DFT results

Compound & Space group & System & observed & Theory & Remark & Result \\
\hline
K2PuCl6 & P-3m1 & - & - & PBEsol & - & theoretical density 3.461 g cm⁻³; nearest-neighbor distance averaged over all atoms 2.756 Å; a 7.164 Å; c 5.774 Å; ⟨d⟩ from the K site to its 12 NNs 3.546 Å \\
trigonal PbCd$_{2}$Se$_{2}$Te & P3m1, no. 156 & lattice parameters set to PbMg$_{2}$Se$_{2}$Te values & - & HSE06 & doubtful & computed bandgap 0.22 eV \\
tetragonal Zn$_{2}$SnTe$_{4}$ & I$\bar{4}$2m, no. 121 & - & - & r2SCAN & - & cell volume per atom 32.5 Å³ per atom \\
orthorhombic YScO$_{3}$ & Pnma, no. 62 & under uniaxial strain of +1.5% in the [100] direction, other dimensions fixed & - & r2SCAN & - & computed lowest direct bandgap 4.994 eV \\
tetragonal CaIrFeP$_{2}$ & I$\bar{4}$m2, no. 119 & - & - & vdW-DF2 & doubtful: it relaxed to a cell whose proportions differ from the given one's by over 8% & enthalpy of formation -0.70 eV/atom \\
tetragonal La$_{4}$PTe$_{3}$ & I4/mmm, no. 139 & - & - & LDA & doubtful: it includes the strain energy of another functional's geometry & energy relative to the Cmmm phase 40.43 meV per atom \\
rhombohedral Zr$_{6}$CAs & R$\bar{3}$, no. 148 & - & - & SevenNet-0 (machine-learned potential) & - & wavenumber of the lowest-lying optical phonon at the Brillouin zone centre (negative if imaginary) 65.98 1/cm \\
orthorhombic Ag$_{2}$GeTe$_{3}$ & Cmc2$_{1}$, no. 36 & (100) plane strained biaxially by -4.5%, remaining dimensions unchanged & unstrained Ag2GeTe3 (phase not stated): band gap = 0.25 eV (existence of the compound disputed) & SCAN0 & - & computed bandgap 1.62 eV \\
alpha-BiFeO$_{3}$ & - & applied [0001]–[11$\bar{2}$0] shear of +3.6% & unstrained BiFeO3 (rhombohedrally distorted perovskite, R3c): ordered moment = 4.11 μB (single crystal, for Fe) & LC-ωPBE & - & computed lowest direct bandgap 8.589 eV; max. atomic spin moment m$_{s}$ 4.073 μB \\
LaAuAl & C2/m & - & - & r2SCAN & - & cell volume per atom 25.4 Å³ per atom \\
orthorhombic BeCd$_{2}$Te$_{3}$ & Cmc2$_{1}$, no. 36 & - & - & PBEsol & - & cell volume per atom 29.5 Å³ per atom \\
tetragonal LaNbO$_{4}$ & I4$_{1}$/amd, no. 141 & lattice parameters set to LuNbO$_{4}$ values & - & SCAN & - & CBM effective mass 1.01 m_e \\
trigonal AgAu$_{2}$PdIn$_{2}$ & P3m1, no. 156 & - & - & MACE-MPA-0 (machine-learned potential) & - & enthalpy of formation -0.20 eV/atom \\
trigonal Ga$_{2}$AlNAs$_{2}$ & P3m1, no. 156 & - & - & r2SCAN & - & theoretical density 4.867 g cm⁻³; nearest-neighbor distance averaged over all atoms 2.193 Å; a 3.752 Å; c 18.49 Å; ⟨d⟩ from the As site to its 4 NNs 2.390 Å \\
monoclinic AgCo$_{4}$Ni$_{3}$ & C2/m, no. 12 & - & - & SevenNet-l3i5 (machine-learned potential) & - & enthalpy of formation 0.17 eV/atom \\
orthorhombic TiSiO$_{4}$ & Cmmm, no. 65 & - & - & SCAN & - & direction-averaged hole mass m$_{h}$ (harmonic mean) 1.738 m_e \\
rhombohedral Na$_{2}$CuSnCl$_{6}$ & R3, no. 146 & - & - & PBEsol & - & cell volume per atom 23.4 Å³ per atom \\
NbWCN & P3m1 & - & - & revTPSS & - & average DOS within approximately ±0.2 eV of the Fermi level 0.454 states/eV per atom \\
hexagonal LaF$_{3}$ & P6$_{3}$/m, no. 176 & - & LaF3 (P-3c1): band gap = 9.7 eV & HSE06 & - & computed bandgap 9.93 eV \\
orthorhombic Sc$_{4}$SbS$_{2}$ & Cmcm, no. 63 & -4.5% (001) biaxial strain & - & PBEsol & - & average DOS within approximately ±0.4 eV of the Fermi level 0.573 states/eV per atom; ΔE vs. the undeformed cell 36.82 meV per atom; mean biaxial stress (tension positive) -6.775 GPa \\
tetragonal MoNi$_{2}$Ag & P4/mmm, no. 123 & - & - & LDA & doubtful: it includes the strain energy of another functional's geometry & enthalpy of formation 0.11 eV/atom \\
YAB (YAl3B4O12) & R32 & at 4 GPa & YAl3B4O12 (R32) at ambient pressure: optical gap = 7.5 eV (ultraviolet transmission cutoff) & PBEsol & - & computed lowest direct bandgap 5.533 eV \\
orthorhombic AgCuS & Cmcm, no. 63 & (001) plane strained biaxially by -3%, remaining dimensions unchanged & - & r2SCAN & - & ΔE vs. the undeformed cell 21.50 meV per atom; mean biaxial stress (tension positive) -6.551 GPa \\
orthorhombic Pt$_{6}$Ni$_{5}$Si & Cmmm, no. 65 & - & - & HSE06 & - & magnetization M 0.57 μ_B/atom \\